Simulation summary

| crystal | space group | method | volume [Å³ per atom] | lab value |
|---|---|---|---|---|
| ScZr4N4 | I4/m | DFT-r2SCAN | 13.4 | - |
| ScAuSi | Pnma | DFT-r2SCAN | 17.4 | ScAuSi (P-6m2): volume = 17.42 Å³/atom (diffraction) |
| C₁₀H₁₄GeN₆O₄ | C2/c | r²SCAN+rVV10 | 9.9 | - |
| Sr₃Pt₄Al₄ | Cmcm | DFT-r2SCAN | 22.3 | - |